When Al1 Ga3 Ti4 (space group No. 47) is calculated with PBEsol, the lattice constant a is 2.782 Å, the lattice constant b is 5.551 Å and the lattice constant c is 7.899 Å. When the Pt_Ni defect in Co1 Ni1 Si4 (space group No. 166) (1 out of 4) is calculated with PBEsol, the lattice constant a is 3.804 Å, the lattice constant c is 18.70 Å, the mean distance from the doped site to its 8 nearest neighbours is 2.442 Å and the change in volume per atom is 2.912 %. We ran PBEsol on As1 In2 Sb1 (space group No. 156) and found that its lattice constant a is 4.449 Å, its lattice constant c is 7.326 Å, its density is 5.637 g/cm³, its mean distance to the nearest neighbour is 2.689 Å and its shortest distance between two atoms is 2.644 Å. When orthorhombic AgAlO2 is calculated with r²SCAN, the lattice constant a is 5.392 Å, the lattice constant b is 6.969 Å, the lattice constant c is 5.421 Å, the density is 5.441 g/cm³, the mean distance to the nearest neighbour is 1.904 Å and the shortest distance between two atoms is 1.754 Å. In experiments on it, a = 5.431, b = 6.98, c = 5.375 Å (diffraction, on the paper's own axes). We ran r2SCAN+D3(BJ) on P substituting for S (site 1 of 3) in TaMoS3Se (space group P3m1) (1 in 12) and found that its lattice constant a is 3.287 Å, its lattice constant c is 12.38 Å, its mean distance from the doped site to its 3 nearest neighbours is 2.441 Å and its change in volume per atom is 0.188 %. When S substituting for N in ZrNbN2 (space group P-6m2) (1 in 18) is calculated with PBE, the lattice constant a is 3.094 Å, the lattice constant c is 5.634 Å, the mean distance from the doped site to its 6 nearest neighbours is 2.410 Å and the change in volume per atom is 2.738 %. We ran PBEsol on the Mo_Ti defect in Nb1 Ru5 Ti4 (space group No. 83) (1 out of 12) and found that its lattice constant a is 6.858 Å, its lattice constant c is 3.067 Å, its mean distance from the doped site to its 8 nearest neighbours is 2.683 Å and its change in volume per atom is 0.140 %. We ran r²SCAN on Mo1 N6 Ti5 (space group No. 12) and found that its lattice constant a is 9.497 Å, its lattice constant b is 4.257 Å, its lattice constant c is 6.020 Å, its density is 6.033 g/cm³, its mean distance to the nearest neighbour is 2.097 Å and its β of the conventional cell is 108.5 °. When ilmenite NiTiO3 (space group No. 148) is calculated with PBEsol, the lattice constant a is 5.006 Å and the lattice constant c is 13.56 Å. In the lab, it shows a = 5.044, c = 13.819 Å (ilmenite). When La2 O9 Si3 (space group No. 176) is calculated with LDA, the lattice constant a is 6.662 Å and the lattice constant c is 10.03 Å. We ran r²SCAN on Ga2NbSbO8 (space group Cm) and found that its lattice constant a is 12.38 Å, its lattice constant b is 3.829 Å and its lattice constant c is 6.578 Å. When Ge3 Si5 Sn4 (space group No. 8) is calculated with PBEsol, the lattice constant a is 10.15 Å, the lattice constant b is 4.134 Å and the lattice constant c is 16.04 Å. When Nb substituting for Ti in ZrTiO4 (space group C2/m) (1 in 6) is calculated with PBEsol, the lattice constant a is 10.86 Å, the lattice constant b is 3.905 Å, the lattice constant c is 7.823 Å, the mean distance from the doped site to its 6 nearest neighbours is 1.985 Å and the change in volume per atom is 1.113 %. We ran PBEsol on Br substituting for S in zinc-blende ZnS (space group F-43m) (1 in 16) and found that its lattice constant a is 5.415 Å, its mean distance from the doped site to its 4 nearest neighbours is 2.634 Å and its change in volume per atom is 3.241 %. We ran PBEsol on the Al_Si defect (8-fold site) in Ge1 Ru5 Si4 (space group No. 166) (doped with 25% aluminum) and found that its lattice constant a is 4.138 Å, its lattice constant c is 25.62 Å, its mean distance from the doped site to its 8 nearest neighbours is 2.555 Å and its change in volume per atom is 0.707 %. When Co1 Mn1 V2 (space group No. 123) is calculated with PBEsol, the lattice constant a is 2.864 Å, the lattice constant c is 5.663 Å, the density is 7.712 g/cm³, the mean distance to the nearest neighbour is 2.463 Å and the shortest distance between two atoms is 2.455 Å. We ran LDA on Al1 As1 Ga2 P2 (space group No. 156) and found that its lattice constant a is 3.876 Å and its lattice constant c is 9.488 Å. We ran PBEsol on a sheet of Hf1 S5 Se1 Sn2 and found that its lattice constant a is 3.649 Å, its lattice constant b is 19.09 Å, its mean distance to the nearest neighbour is 2.565 Å, its height between the outermost atoms is 3.119 Å and its mean distance from S to its 3 nearest neighbours is 2.564 Å. We ran PBE+D3(BJ) on Br3 I1 Mg2 (space group No. 156) and found that its lattice constant a is 3.903 Å and its lattice constant c is 12.78 Å. When 2H-WS2 is calculated with r2SCAN+rVV10, the lattice constant a is 3.170 Å and the lattice constant c is 12.49 Å. When it is measured, a = 3.154, c = 12.362 Å (tungstenite). When the Cd_In defect (next to 6 Sb) in In1 Sb1 (space group No. 63) (1 out of 12) is calculated with PBE, the lattice constant a is 6.128 Å, the lattice constant b is 6.189 Å, the lattice constant c is 18.61 Å, the mean distance from the doped site to its 6 nearest neighbours is 3.158 Å and the change in volume per atom is -0.285 %. We ran PBEsol on Ge1 O4 Si1 (space group No. 4) and found that its lattice constant a is 4.991 Å, its lattice constant b is 5.028 Å, its lattice constant c is 7.027 Å, its density is 3.102 g/cm³, its mean distance to the nearest neighbour is 1.666 Å and its β of the conventional cell is 90.24 °. We ran PBEsol on the As_Si defect (site 2 of 4) in Pt1 Si4 Ti1 Zr2 (space group No. 6) (with 6.25% arsenic and -2% equibiaxial strain parallel to (001) in the ordered crystal's frame) and found that its lattice constant a is 4.974 Å, its lattice constant b is 3.655 Å, its lattice constant c is 7.139 Å, its mean distance from the doped site to its 9 nearest neighbours is 2.786 Å and its change in volume per atom is 1.105 %. When Ge1 Ni1 Pt1 Si1 (space group No. 26) is calculated with PBE, the lattice constant a is 3.549 Å, the lattice constant b is 5.998 Å, the lattice constant c is 5.483 Å, the density is 10.09 g/cm³, the mean distance to the nearest neighbour is 2.366 Å and the shortest distance between two atoms is 2.353 Å. When Cl substituting for Br in a sheet of Y2C2IBr (1 in 4) is calculated with LDA, the lattice constant a is 3.736 Å, the lattice constant b is 6.900 Å, the height between the outermost atoms is 6.760 Å, the mean distance from the doped site to its 3 nearest neighbours is 2.746 Å and the change in area per atom is -0.618 %. We ran PBE on Na1 Nb1 O2 (space group No. 194) and found that its lattice constant a is 2.978 Å, its lattice constant c is 11.68 Å, its density is 5.473 g/cm³, its mean distance to the nearest neighbour is 2.210 Å and its shortest distance between two atoms is 2.160 Å. In experiments on it, a = 2.955, c = 11.647 Å (diffraction). When the Bi_Ge defect (3-fold site) in C1 Ge2 Si2 Sn1 (space group No. 156) (-2% biaxial strain in the (0001) plane (indexed on the ordered cell), 1 in 8) is calculated with PBEsol, the lattice constant a is 3.716 Å, the lattice constant c is 9.576 Å, the mean distance from the doped site to its 3 nearest neighbours is 2.567 Å and the change in volume per atom is 1.820 %. We ran PBEsol on Mo2 Nb3 Ta1 (space group No. 164) and found that its lattice constant a is 4.566 Å, its lattice constant c is 5.532 Å, its density is 10.83 g/cm³, its mean distance to the nearest neighbour is 2.753 Å and its shortest distance between two atoms is 2.747 Å. When the C_N defect (site 1 of 6) in Ga5 In1 N6 (space group No. 8) (1 out of 18) is calculated with PBE, the lattice constant a is 12.17 Å, the lattice constant b is 3.255 Å, the lattice constant c is 7.850 Å, the mean distance from the doped site to its 4 nearest neighbours is 2.058 Å and the change in volume per atom is 0.534 %. We ran PBE on Cd2Zn2S3Se (space group P3m1) and found that its lattice constant a is 4.047 Å and its lattice constant c is 13.45 Å. When the Au_Zn defect in Be1 O2 Zn1 (space group No. 122) (1 out of 10) is calculated with PBE, the lattice constant a is 4.350 Å, the lattice constant c is 7.960 Å, the mean distance from the doped site to its 4 nearest neighbours is 2.194 Å and the change in volume per atom is 1.613 %. We ran r²SCAN on As substituting for Si in FeSi-type RuSi (space group P213) (1 in 16) and found that its lattice constant a is 4.723 Å, its mean distance from the doped site to its 13 nearest neighbours is 2.757 Å and its change in volume per atom is 0.871 %.